Simulation summary

SrTiF₆ [Fm-3m, no. 225] / PET-MAD-S 1.6 (machine-learned potential) (remark: without LO-TO splitting) / highest zone-center phonon 634 cm⁻¹
BaPdSi3 [I4mm], Bi substituting for Si (5-fold site), 1 in 15 / v2-sregTM / density of states within about 0.4 eV of the Fermi level 0.338 states/eV per atom
SnPb₃GeSi [Cm, no. 8] / DFT (r2SCAN) / density 7.016 g/cm³ / mean distance to the nearest neighbour 2.607 Å / lattice constant a 15.00 Å / lattice constant b 4.531 Å / lattice constant c 6.472 Å / β of the conventional cell 115.2 °
CrAu₆In [P4/mmm, no. 123], Co_Cr, 1 in 4 / optB88-vdW (remark: not the ground state; doubtful: it includes the strain energy of another functional's geometry) / substitution energy 0.69 eV
BaRh₂GeP(100) [I4mm, no. 107], 4.0 Å film / HSE12s+SOC / calculated band gap 0.00 eV
Nb2Ir2In [P4/mbm], Sn substituting for In, 1 in 6 / MACE-MPA-0 (machine-learned potential) / substitution energy -0.01 eV
Ni₂GaSi [P4/mmm, no. 123], Pd_Ni, 1 in 16 / DFT (r2SCAN) / density of states within about 0.4 eV of the Fermi level 0.250 states/eV per atom
SrMg₂Zn₉ [C2/m, no. 12], v_Zn⁰ (site 2 of 3), 36-atom cell, from the pure elements / vdW-DF2 (remark: doubtful: it includes the strain energy of another functional's geometry) / formation energy -0.11 eV
InGeI₃(110) [Cmcm, no. 63], 12.4 Å film / MACE-MPA-0 (machine-learned potential) / surface energy 0.08 J/m²
K2TaRuO6 [Fm-3m], Ti substituting for Ta, 1 in 4 / DFT (r2SCAN) (remark: not the ground state; doubtful: the cells may be in different spin or electronic states, so their differences needn't come from the stated change) / substitution energy 1.81 eV
GaBiTe₂ [R-3m, no. 166], P_Te, 1 in 14 / PET-OMAD-S (machine-learned potential) / substitution energy 0.50 eV
CaMgLa₂(110) [P4mm, no. 99], 5.2 Å film / BEEF-vdW (remark: doubtful: it includes the strain energy of another functional's geometry) / surface energy 0.69 J/m²
SrS₂O₆, Cl_S in a sheet, 25% Cl / DFT (LDA) / net spin moment of the cell 1 μB / largest spin moment on one atom 0.143 μB
Ta2V3W [R-3m], neutral V-on-W antisite, 24-atom cell / mBEEF / density of states within about 0.4 eV of the Fermi level 0.965 states/eV per atom
Cd₂SnPbAs₂Sb₂ [C2, no. 5] / PET-MAD-S 1.6 (machine-learned potential) / transverse speed of sound in a polycrystal 1.709 km/s / elastic Debye temperature 179.2 K
Si₁₃C [Imm2, no. 44], v_Si⁰ (site 1 of 7), 28-atom cell, C-rich / DFT (PBEsol) / formation energy 2.45 eV
TeSe [P212121], (010) surface, 6.6 Å film / DFT (r2SCAN) / calculated smallest direct gap 0.668 eV; vs experimental value: bulk Se0.5Te0.5 (alloy, P3121): optical gap = 0.75 eV (approximate, nominal composition, optical absorption)
AuAsTe, (010) film, about 8 Å thick (on the ordered crystal's own axes) / DFT (PBEsol) / density of states within about 0.2 eV of the Fermi level 0.353 states/eV per atom
Zr3Co2PdAl3 [P31m], neutral Zr vacancy, 27-atom cell / hybrid DFT (HSE06) / density of states within about 0.4 eV of the Fermi level 0.513 states/eV per atom
Hf₂Ge [I4/mcm, no. 140], Mn_Ge, 1 in 8 / SCAN+rVV10 / density of states within about 0.4 eV of the Fermi level 0.638 states/eV per atom / spin polarisation near the Fermi level -3.95 % / net spin moment of the cell 3.695 μB / largest spin moment on one atom 2.971 μB
Co2Ge [P4/nmm], neutral Co-on-Ge antisite, 24-atom cell, Co-rich / DFT (r2SCAN) (remark: doubtful: it includes the strain energy of another functional's geometry) / formation energy 1.06 eV
AgAu₃Cu₂Sn₂ [Pm, no. 6], v_Ag⁰, 32-atom cell, from the pure elements / PET-OMat-S (machine-learned potential) (remark: doubtful: it relaxed to a cell whose proportions differ from the given one's by over 8%) / formation energy 0.34 eV
InBiS2, (100) film, about 12 Å thick (on the ordered crystal's own axes) / hybrid DFT (HSE06) / calculated band gap 0.00 eV
K₃TaSeTe₃ [R3m, no. 160], Te_Ta⁰, 32-atom cell / TASK / net spin moment of the cell 1 μB / largest spin moment on one atom 0.167 μB
YAuO [P4/nmm], (100) surface, 9.5 Å film / HISS+SOC / calculated band gap 0.26 eV
Sc₃AlO₆ [Cmc2₁, no. 36], N_O (site 2 of 4), 1 in 24 / DFT (PBEsol) / net spin moment of the cell 1 μB / largest spin moment on one atom 0.521 μB
YBiO₃ [R-3, no. 148] / MS1 / calculated smallest direct gap 3.093 eV; vs experimental value: YBiO3 (defective fluorite-type cubic, Fm-3m): smallest direct gap = 3.6 eV (film, spectroscopic ellipsometry and optical transmission)
In3Ga2P5 [Cm] / DFT (r2SCAN) / lattice constant a 13.38 Å / lattice constant b 4.035 Å / lattice constant c 9.923 Å
PtPd2Au [C2/m], Li substituting for Au, 1 in 9 / DFT (PBEsol) / density of states within about 0.4 eV of the Fermi level 1.238 states/eV per atom
ScGeTe(100) [P4/nmm, no. 129], 17.2 Å film / r²SCAN+SOC / work function 4.54 eV
LaAg₃Al [I4mm, no. 107] / PET-OMAD-S (machine-learned potential) (remark: doubtful: it relaxed to a cell whose proportions differ from the given one's by over 8%) / volume 21.1 Å³ per atom
MnNi₃Te₃Se [R3m, no. 160] / PBEsol+DMFT / calculated band gap 0.00 eV